Calculated properties

According to GGA-PBEsol, Sr$_{4}$Se$_{3}$Te (I4/mmm, no. 139) (remark: without LO-TO splitting) has a highest optical phonon frequency at Γ of 168 cm⁻¹.

According to GGA-PBEsol, CaMgYZn (P4mm) (remark: without LO-TO splitting) has a highest optical phonon frequency at Γ of 206 cm⁻¹.

At the HSEsol level, AuPd$_{3}$Fe$_{2}$ (P4/mmm, no. 123) (remark: without LO-TO splitting) shows a highest optical phonon frequency at Γ of 254 cm⁻¹.

At the GGA-PBEsol level, Cs$_{2}$P$_{2}$SO$_{5}$ (Imm2, no. 44) (biaxial ε$_{∥}$ = -1%, (001) plane) (remark: without LO-TO splitting) shows a highest optical phonon frequency at Γ of 1224 cm⁻¹.

According to r²SCAN, Li$_{4}$AgNBr$_{2}$ (R-3m, no. 166) (keeping the NaLi$_{4}$NBr$_{2}$ lattice) (remark: without LO-TO splitting) has a highest optical phonon frequency at Γ of 664 cm⁻¹.

According to GGA-PBEsol, Ca3WO6 (C2/m) (+3% uniaxial strain along [100], other dimensions held) (remark: without LO-TO splitting) has a highest optical phonon frequency at Γ of 791 cm⁻¹. Experiment gives unstrained Ca3WO6 (P21/c) a highest zone-centre phonon of 810 cm⁻¹ (polycrystal, Raman).

At the SG4 level, Na$_{2}$RbCs$_{3}$Sb$_{2}$ (P3m1, no. 156) (remark: without LO-TO splitting) shows a highest optical phonon frequency at Γ of 143 cm⁻¹.

According to r²SCAN, Ti$_{2}$ZrScAs$_{2}$ (I4mm, no. 107) (keeping the ScZrTi$_{2}$Sb$_{2}$ lattice) (remark: without LO-TO splitting) has a highest optical phonon frequency at Γ of 265 cm⁻¹.

At the r²SCAN level, AuSrSb (P-6m2, no. 187) (+0.8% strain applied along the [11-20] axis) (remark: without LO-TO splitting) shows a highest optical phonon frequency at Γ of 148 cm⁻¹.

According to r²SCAN, Sr3Lu2Ag2O5Se2 (I4/mmm) (on the lattice of Sr3Sc2Ag2O5Se2) (remark: without LO-TO splitting) has a highest optical phonon frequency at Γ of 741 cm⁻¹.

According to PET-OMat-S (machine-learned potential), Ru$_{2}$TiY (P4/mmm, no. 123) (remark: without LO-TO splitting) has a highest optical phonon frequency at Γ of 289 cm⁻¹.

According to MACE-MPA-0 (machine-learned potential), VMoF6 (R-3) (+1.5% uniaxial strain along [11-20]) (remark: without LO-TO splitting) has a highest optical phonon frequency at Γ of 540 cm⁻¹.

According to DFT-LDA, rock-salt indium(III) nitride (-0.5% strain applied along the [111] axis) (remark: without LO-TO splitting) has a highest optical phonon frequency at Γ of 292 cm⁻¹. In experiments on InN (F-43m), the highest zone-centre phonon is 457 cm⁻¹ (film, Raman scattering).

According to HISS, InTi$_{2}$NbB (P4/mmm, no. 123) (remark: without LO-TO splitting) has a highest optical phonon frequency at Γ of 726 cm⁻¹.

At the SG4 level, Zn$_{2}$SrBaSi$_{2}$ (P-3m1, no. 164) (remark: without LO-TO splitting) shows a highest optical phonon frequency at Γ of 284 cm⁻¹.

According to rVV10, Ga$_{2}$InTe$_{2}$Se (Cm, no. 8) (remark: without LO-TO splitting) has a highest optical phonon frequency at Γ of 256 cm⁻¹.

At the GGA-PBEsol level, BiBa$_{2}$Sb$_{2}$ (Immm, no. 71) (remark: without LO-TO splitting) shows a highest optical phonon frequency at Γ of 126 cm⁻¹.

According to r²SCAN, ZnCdSSe (Cm) (at 1.5 GPa) (remark: without LO-TO splitting) has a highest optical phonon frequency at Γ of 307 cm⁻¹.

According to DFT-LDA, GeBi$_{4}$Te$_{7}$ (P-3m1, no. 164) (biaxial ε$_{∥}$ = -3%, (0001) plane) (remark: without LO-TO splitting) has a highest optical phonon frequency at Γ of 162 cm⁻¹.

At the r²SCAN+rVV10 level, 6H-lead(II) iodide (remark: without LO-TO splitting) shows a highest optical phonon frequency at Γ of 127 cm⁻¹. As measured, PbI2 (layered hexagonal, P-3m1) has a highest zone-centre phonon of 94.1 cm⁻¹ (film, 300 K, Raman).

At the DFT-LDA level, InSbTeO$_{6}$ (P312, no. 149) (remark: doubtful: it relaxed to a cell whose proportions differ from the given one's by over 8%; without LO-TO splitting) shows a highest optical phonon frequency at Γ of 630 cm⁻¹.

According to GGA-PBEsol, In2Al2PAs3 (P3m1) (+2.4% biaxial strain in the (10-10) plane) (remark: without LO-TO splitting) has a highest optical phonon frequency at Γ of 398 cm⁻¹.

According to r²SCAN, AlZn$_{2}$ (Cmmm, no. 65) (keeping the Ag$_{2}$Al lattice) (remark: without LO-TO splitting) has a highest optical phonon frequency at Γ of 211 cm⁻¹.

According to HSE, GaMg$_{3}$La$_{4}$ (R-3m, no. 166) (remark: without LO-TO splitting) has a highest optical phonon frequency at Γ of 204 cm⁻¹.